First-principles data

crystal & symmetry & system & experimental value & theory & mean atomic volume [Å3/atom] \\
\hline
GeSi & Imm2 & - & - & Tersoff (force field) & 21.3 \\
CRe$_{2}$SiY & Cmcm & - & - & PBE & 15.7 \\
As$_{2}$Se$_{4}$Sn & I$\bar{4}$m2 & - & - & PET-OMat-S (machine-learned potential) & 25.0 \\
NaCl-type tin arsenide & - & under 3 GPa pressure & - & PBE+D3(BJ) & 22.5 \\
B$_{4}$Rh$_{5}$ & P6$_{3}$/mmc & under biaxial strain of +1.2% in the (10$\bar{1}$0) plane & unstrained B4Rh5 (P63/mmc): volume 10.72 Å³/atom (diffraction) & PBEsol & 10.7 \\
Mg$_{5}$O$_{6}$Zn & Cmmm & under biaxial strain of +1% in the (001) plane & - & LDA & 9.4 \\
LaNbO$_{6}$Sr$_{2}$ & Pmm2 & under biaxial strain of -3% in the (001) plane & - & PET-OMat-S (machine-learned potential) & 17.6 \\
gamma′-Co$_{3}$Ta & - & under biaxial strain of +1.5% in the (110) plane & unstrained Co3Ta (Pm-3m): volume 12.36 Å³/atom (diffraction) & BLYP & 12.8 \\